With DFT (r2SCAN), we obtain for magnesium scandium selenide (P21/c) a volume per atom of 23.3 Å³ per atom.

Calculations on La2Ca3Sb3O14 (C2/m) with DFT (r2SCAN) yield a volume per atom of 13.7 Å³ per atom.

Calculations on Hf8RaC2N8 (Pm) (no spin) with DFT (r2SCAN) yield a volume per atom of 14.0 Å³ per atom.

With DFT (r2SCAN), we obtain for FePd (R-3m) a volume per atom of 13.8 Å³ per atom.

With DFT (r2SCAN), we obtain for Zn2Ag2Sc3 (I4mm) a volume per atom of 18.6 Å³ per atom.

Calculations on Hf3Ru4Si (P4/mmm) with DFT (r2SCAN) yield a volume per atom of 15.8 Å³ per atom.

Calculations on Sc6Rb2S9 (P-31m) with DFT (r2SCAN) yield a volume per atom of 23.1 Å³ per atom.

Calculations on InCu2La2 (P4/mbm) with DFT (r2SCAN) yield a volume per atom of 24.3 Å³ per atom. Experiment gives it a volume of 24.39 Å³/atom (diffraction).

With HSE06+D3, we obtain for Hg3(BF4)2S2 (I-4) a volume per atom of 16.3 Å³ per atom.

Calculations on Pd5As (C2/m) with DFT (r2SCAN) yield a volume per atom of 15.1 Å³ per atom. When Pd5As (C2) is measured, the volume is 14.81 Å³/atom (diffraction).

With HSEsol, we obtain for nickel metavanadate (Pbcn) a volume per atom of 12.6 Å³ per atom. As measured, NiV2O6 (P-1) has a volume of 10.88 Å³/atom (diffraction).

With DFT (r2SCAN), we obtain for AlMn4B5 (Cmcm) a volume per atom of 8.8 Å³ per atom.

With DFT (r2SCAN), we obtain for Hf3ScCaN5 (P63mc) a volume per atom of 12.2 Å³ per atom.

With DFT (r2SCAN), we obtain for Bi2Hf24Zr11Ge11O96 (P1) a volume per atom of 11.0 Å³ per atom.

With DFT (r2SCAN), we obtain for GaNaTe2 (I-42d) a volume per atom of 33.8 Å³ per atom.

With DFT (r2SCAN), we obtain for Mn4NaB4 (P42/n) a volume per atom of 11.1 Å³ per atom.